Simulation summary

## TiCuPt3Al [Amm2]
PBEsol+DMFT results
largest screened d-shell local moment in the paramagnetic phase: 0.114 μB
largest instantaneous d-shell magnetic moment: 1.542 μB
quasiparticle mass enhancement: 1.056

## FePt3 [P4/mmm]
rVV10 results
electronic DOS in a window of about ±0.4 eV centered on the Fermi energy: 1.027 states/eV per atom
largest local magnetic moment (spin contribution): 3.296 μB
MAE (positive for easy axis): 0.146 meV/atom
magnetocrystalline anisotropy constant K (K > 0 for an easy axis): 1.533 MJ/m³
local orbital moment on the most magnetic species: 0.035 μB
observed: FePt3 (Cu3Au type, Pm-3m): ordered moment 3.3 μB (for Fe, atomically ordered, neutron diffraction); FePt3 (chemically disordered, Fm-3m): magnetic anisotropy constant 0.006 MJ/m³ (film, uniaxial Ku, disordered by ion irradiation)

## C16H8F6O6S2 [P-1]
LDA results
remark: doubtful
mh* (harmonic average over directions): 3.569 mₑ

## TiIrGe [P-6m2]
r2SCAN results
atomic volume: 15.0 A^3/atom

## Cu2Bi2O2SSe [P4mm]
LDA results
mh* (harmonic average over directions): 0.530 mₑ

## UCoGa5 [P4/mmm], +3% uniaxial strain parallel to [001]
PBEsol results
lowest zone-centre optic mode frequency (negative when imaginary): 105.5 1/cm

## IrPtNi4Al6 [I4mm]
MS2 results
electronic DOS in a window of about ±0.4 eV centered on the Fermi energy: 0.426 states/eV per atom

## MnPt2Al [Cmmm]
LDA results
remark: not the ground state
net spin moment: 0.95 μB per atom

## Gd2Rh3Al [R-3m]
r2SCAN results
electronic DOS in a window of about ±0.2 eV centered on the Fermi energy: 0.419 states/eV per atom
spin polarization around the Fermi energy: 12.00 %
arithmetic mean of the Voigt and Reuss shear moduli: 48.57 GPa
Hill Young's modulus EH: 130.0 GPa
elastic stiffness c11: 225.2 GPa
elastic stiffness c12: 67.44 GPa

## orthorhombic potassium aluminate
r2SCAN results
calculated minimum direct energy gap: 4.918 eV

## Cs4CrGeBr12 [R-3m], +3% uniaxial strain along [0001]
PBEsol results
strain averaged over the two transverse directions: -0.543 %

## Ga5C3N [P63mc], on the lattice of Al5C3N
r2SCAN results
arithmetic mean of the Voigt and Reuss shear moduli: 118.0 GPa
Hill Young's modulus EH: 300.9 GPa
elastic stiffness c11: 394.9 GPa
elastic stiffness c12: 166.0 GPa
elastic stiffness c13: 112.1 GPa

## palladium diselenide [Pa-3], at a pressure of 4 GPa
r2SCAN results
atomic volume: 19.4 A^3/atom
observed: PdSe2 (Pbca) at ambient pressure: volume 21.20 Å³/atom (diffraction)

## austenite (iron)
AM05 results
calculated energy gap: 0.00 eV
observed: band gap 0 eV (gamma, metallic, no gap)

## In2GaAlN4 [Amm2], +0.5% uniaxial strain parallel to [100]
B3PW91 results
calculated minimum direct energy gap: 2.184 eV
median optical excitation energy: 8.087 eV

## Co4Pt5Cu [P4/mmm]
LDA results
lowest zone-centre optic mode frequency (negative when imaginary): 48.16 1/cm

## CuCNS [P6_3mc], -4.5% uniaxial strain parallel to [11-20]
DD-r2SCANH results
calculated minimum direct energy gap: 4.182 eV
observed: CuCNS (rhombohedral beta-CuCNS, R3m): smallest direct gap 3.84 eV (film, UV-vis absorption)

## Li2Ga3AlIn2 [Immm]
r2SCAN results
ΔHf: -0.08 eV/atom

## SrPdFeAs2 [F222], +1.6% uniaxial strain along [001]
PBEsol results
electronic DOS in a window of about ±0.4 eV centered on the Fermi energy: 0.583 states/eV per atom
largest local magnetic moment (spin contribution): 2.261 μB
strain energy per atom: 0.199 meV/atom
uniaxial normal stress (compression negative): 0.404 GPa

## Sc2In2AlN5 [R-3m], R-3m atomic arrangement with 25% mixed pairs
PBEsol results
calculated energy gap: 1.69 eV

## C6H12S2 [P-1], at a pressure of 0.5 GPa
PET-MAD-S 1.6+D3(BJ) (machine-learned potential) results
atomic volume: 9.6 A^3/atom

## antimony oxychloride [P4/nmm]
HSE06+D3 results
density: 5.339 g/cm³
mean nearest-neighbor separation: 2.475 Å
a: 3.736 Å
cell parameter along the c axis: 7.721 Å
mean distance d_avg of the 8 nearest atoms from the Cl site: 3.067 Å
observed: SbOCl (P21/c): density 4.31 g/cm³ (directly measured density)

## Nb3VSe10 [Pm], under biaxial strain of +2% in the (001) plane
r2SCAN+D3(BJ) results
atomic volume: 25.9 A^3/atom

## Ni5Sn [Cmmm], +1% biaxial strain in the (001) plane
PBEsol results
atomic volume: 11.8 A^3/atom

## C5H9NO6S [P-1], +1.5% uniaxial strain along [001]
HSE06+D3 results
remark: doubtful
conduction-band effective mass: 4.08 mₑ

## MgTiN2 [I-42d]
PBEsol results
ΔHf: -1.33 eV/atom

## N2SeS2O2 [C2/c]
HSE06+D3(BJ) results
calculated minimum direct energy gap: 2.425 eV

## LuInCl2Br4 [C2], on the lattice of YLuCl2Br4
rev-vdW-DF2 results
calculated minimum direct energy gap: 2.477 eV

## Ti3MoSi4 [Pm], -3% biaxial strain in the (001) plane
PBEsol results
electronic DOS in a window of about ±0.2 eV centered on the Fermi energy: 0.563 states/eV per atom
strain energy per atom: 25.80 meV/atom
average in-plane normal stress (+ tensile, − compressive): -9.428 GPa

## Be2BO3H [R-3c], under biaxial strain of +3% in the (0001) plane
HSE06 results
calculated energy gap: 7.51 eV

## FeCo8 [I4/mmm], uniaxially strained by +2% along [110], zero transverse strain
r2SCAN results
net spin moment: 1.92 μB per atom

## C4H10N4Se2 [P2_1/c]
LDA results
remark: doubtful: it includes the strain energy of another functional's geometry
ΔHf: -0.28 eV/atom